Computed values

formula	space group	measured	method	remark	magnetic moment [μB/atom]
TiNbVO6	P2_1, monoclinic	-	r²SCAN	the magnetic order is undecided	0.22
nacaphite (Na2Ca(PO4)F)	-	-	r²SCAN	-	0.00
Ta2Mo3	I4/mmm, tetragonal	-	r²SCAN	-	0.00
2H-Ge0.5Si0.5	-	-	r2SCAN+rVV10	-	0.00
CaPbS2	I41/amd	-	r²SCAN	-	0.00
YTiO3	P2_1, monoclinic	YTiO3 (Pnma): net moment = 0.168 μB/atom (in a field of 7 T along the easy axis, at 5 K, by SQUID magnetometry, on a single crystal)	r2SCAN+U	-	0.00
TaNbO5	Cc	-	r2SCANh	-	0.00
ThPaSbTe	P4/nmm	-	r²SCAN	-	0.00
CoNi2Ga2Ge	Amm2, orthorhombic	-	PBEsol	-	0.00
chalcopyrite cadmium germanium arsenide	I-42d, tetragonal	-	r²SCAN	-	0.00
ordered Bi2Te2.5S0.5	R-3m, rhombohedral	-	r2SCAN+rVV10	-	0.00
Cu3ZnGa3	R-3m, rhombohedral	-	r²SCAN	-	0.00
LuY6SbSe7	F-43m, cubic	-	r²SCAN	-	0.00
Ca4CrIrV2O12	P-1, triclinic	-	r2SCAN+U	-	0.00
ordered BeTe0.75Se0.25	P-43m, cubic	-	r²SCAN	-	0.00
ordered ZnI2.5Cl0.5	C2, monoclinic	-	HSEsol	-	0.00